DFT results

When ZnIn2Te4 (I-4) is measured, the smallest direct gap is 1.87 eV (reflectivity) and the band gap is 1.4 eV (roughly, a direct gap, at an unstated temperature, by optical absorption). DFT-HSE06 gives ZnIn2Te4 [I-4] a computed direct gap Eg^dir of 1.73 eV and a computed E_gap with SO coupling of 1.42 eV.
Measurements on InAs (F-43m) find a bulk modulus of 58 GPa (300 K). DFT-r2SCAN gives 2H-InAs a bulk modulus B of 57 GPa.
DFT-r2SCAN gives a (10-1) slab of Ag13Zn2 [P-1] a surface energy of 0.96 J m-2.
Experimentally, MnPt3 (Pm-3m) has a volume of 14.80 Å³/atom (diffraction). DFT-r2SCAN predicts that L12 MnPt3 has a volume per atom of 14.9 Å³ per atom.